Computed values

compound  space group  system  experiment  method  remark  result
Al1 As2 Ga4 N3  Imm2  -  -  r2SCAN+D4  -  calculated band gap 0.00 eV
Hg1 Se4 Te1 Zn4  Imm2  -  -  Stillinger-Weber (force field)  without LO-TO splitting  highest zone-center phonon frequency 329 cm⁻¹
iron monoboride (FeB)  Cmcm  -  -  PBEsol+DMFT  -  largest lasting moment of a d shell in the paramagnet 0.983 μB; largest instantaneous moment of a d shell 1.926 μB; mass enhancement of the quasiparticles 2.746
HfMnAu4  C2/m  -  -  DFT (LDA)  -  density of states within about 0.2 eV of the Fermi level 0.407 states/eV per atom; spin polarisation near the Fermi level 26.24 %; largest spin moment on one atom 3.863 μB
rhombohedral Se  R-3  at 6 GPa  Se (trigonal, P3121) at ambient pressure: highest zone-centre phonon = 237 cm⁻¹ (A1 Raman)  rVV10  without LO-TO splitting  highest zone-center phonon frequency 195 cm⁻¹
Ba1 Mg1 Rb2 Sb2  P-4m2  -  -  DFT-PBEsol  -  hole mass (harmonic mean over directions) 2.186 m_e; shear modulus (Hill average) 8.06 GPa; Young's modulus (Hill average) 21.02 GPa; elastic constant C11 30.16 GPa; elastic constant C12 13.23 GPa
half-Heusler ZrIrSb  -  (001) plane strained biaxially by -3.6%  unstrained ZrIrSb (F-43m): optical gap = 1.9 eV (diffuse reflectance)  mBJ  -  calculated band gap 1.29 eV
Ga5 Sc1 Zn1  P4/mmm  -  -  SevenNet-0 (machine-learned potential)  -  volume 18.2 Å³ per atom
Cs2 Hg1 Se1  Fm-3m  -  -  mBEEF  -  mean electron effective mass 0.39 electron masses
Al3 C2 Ga1 O2  Fmm2  -  -  SevenNet-l3i5 (machine-learned potential)  -  transverse speed of sound in a polycrystal 4.453 km/s; elastic Debye temperature 651.8 K
Co1 Hf1 In1 Ni1  I-4m2  -  -  DFT-HSE06  -  calculated band gap 0.00 eV
LaMo2Si2C  P4/mmm  -  -  DFT-PBEsol  -  resistivity at 300 K 37.8 μΩ cm